BiMn2VO7 [Cm], -1% biaxial strain in the (001) plane
functional: MACE-MPA-0 (machine-learned potential)
V/N: 12.7 Å3/atom

Sc5InAlN7 [Cm]
functional: PET-OMat-S (machine-learned potential)
V/N: 11.3 Å3/atom

Ga5As4Sb [R3m], under uniaxial strain of -2.4% in the [0001] direction
functional: GFN1-xTB (tight binding)
V/N: 24.8 Å3/atom

Mg3CdZn4O8 [Pm], -2% uniaxial strain along [001]
functional: SevenNet-l3i5 (machine-learned potential)
V/N: 12.8 Å3/atom

Ni3Cu4 [I4/mmm], at 8 gigapascals
functional: MACE-MPA-0 (machine-learned potential)
V/N: 11.0 Å3/atom

GaAlN2 [R3m], R3m configuration, 38% heteroatomic pairs
functional: PBEsol
V/N: 10.9 Å3/atom

Li2NbOsS6 [R-3], at 4 GPa
functional: PBEsol
V/N: 16.2 Å3/atom

PbGe7 [I-42m]
functional: MACE-MPA-0 (machine-learned potential)
V/N: 25.3 Å3/atom

Na2Hf3Cl8 [R3m]
functional: MACE-MPA-0 (machine-learned potential)
V/N: 23.9 Å3/atom

cadmium chloride (CdCl2) [Pbcn]
functional: PET-OMat-S (machine-learned potential)
V/N: 25.6 Å3/atom
experiment: CdCl2 (R-3m): volume = 24.94 Å³/atom (diffraction)

rocksalt potassium iodide
functional: PBE+D3(BJ)
V/N: 42.9 Å3/atom
experiment: volume = 43.78 Å³/atom (diffraction)

CdSnSi2O7 [C2], -1.5% biaxial strain in the (001) plane
functional: PBE
V/N: 12.2 Å3/atom